First-principles data

DFT (LDA) gives In4Al2P3Sb3 (P3m1, no. 156) (+1.6% uniaxial strain along [11-20]) a computed band gap of 0.0 eV.
SCAN+rVV10 predicts that Hf2NbCN (R3m, no. 160) has a computed band gap of 0.0 eV.
hybrid DFT (HSE06) gives Ta2GaSi (R3m, no. 160) a computed band gap of 0.0 eV.
HISS predicts that ordered NiSn1.25Ge0.75 (P-43m, no. 215) (+1.6% uniaxial strain along [001]) has a computed band gap of 0.0 eV.
HSE12 gives gray antimony (Sb) (+1% biaxial strain in the (11-20) plane) a computed band gap of 0.0 eV. Experimentally, unstrained Sb (amorphous) has a band gap of 0.1 eV.
SCAN predicts that Sc2Ga3AlN6 (Cmmm) has a computed band gap of 0.9 eV.
mBEEF predicts that In2PbBi2 (C2/m, no. 12) has a computed band gap of 0.0 eV.
rVV10 predicts that TaSnSSe3 (P3m1, no. 156) (+3% shear strain between [11-20] and [1-100]) has a computed band gap of 0.0 eV.
HSE12s predicts that BaMgCu2 (R-3m, no. 166) (on the lattice of BaMgAu2) has a computed band gap of 0.0 eV.
DFT (r2SCAN) gives wurtzite InAs (P63mc) (+1.6% uniaxial strain along [0001]) (remark: doubtful: the gap is so narrow that the bands may be crossed or inverted) a computed band gap of 0.0 eV. Experimentally, InAs (wurtzite, P63mc) has a band gap of 0.44 eV (nanostructure, 300 K, polarized photocurrent spectroscopy).
RS-DDH predicts that RbCaSbI6 (P312, no. 149) has a computed band gap of 4.0 eV.
hybrid DFT (HSE06) predicts that Au2CaSiTe4 (I-42m, no. 121) has a computed band gap of 1.1 eV.
GW (G0W0@r²SCAN) predicts that ordered GeS0.2Se0.6Te0.2 (R3m, no. 160) has a computed band gap of 0.3 eV.
hybrid DFT (HSE06) gives MgZr3N (Pmmm, no. 47) (-3.6% uniaxial strain along [100]) a computed band gap of 0.0 eV.
DFT (PBEsol) gives Li2GaScO4 (I-4, no. 82) (on the lattice of Li2GaAlO4) a computed band gap of 4.5 eV.
hybrid DFT (HSE06) gives VRu2Zn (Fm-3m, no. 225) (at 10 GPa) a computed band gap of 0.0 eV.
hybrid DFT (HSE06) predicts that YHf2N3 (P-3m1) (+1% uniaxial strain along [0001]) has a computed band gap of 0.0 eV.
evGW0@r²SCAN gives CaZn7O8 (P3m1, no. 156) a computed band gap of 3.0 eV.
hybrid DFT (HSE06) predicts that Cd5ZnS6 (P3m1) has a computed band gap of 2.2 eV.
DFT (r2SCAN) gives HfRu2As2 (I4/mmm, no. 139) a computed band gap of 0.0 eV.
DFT (PBEsol) predicts that ScCoAl2 (P4/mmm, no. 123) has a computed band gap of 0.0 eV.
HSEsol gives AgGaSeTe (Cc, no. 9) (at 1.5 GPa) a computed band gap of 1.2 eV.
DSH predicts that diantimony trisulfide (P-1, no. 2) has a computed band gap of 2.5 eV. Experiment gives Sb2S3 (orthorhombic, Pnma) a band gap of 1.7 eV (300 K).
hybrid DFT (HSE06) gives ordered In0.5Ga0.5BN2 (I-42m, no. 121) (-1.6% uniaxial strain along [001]) a computed band gap of 3.4 eV.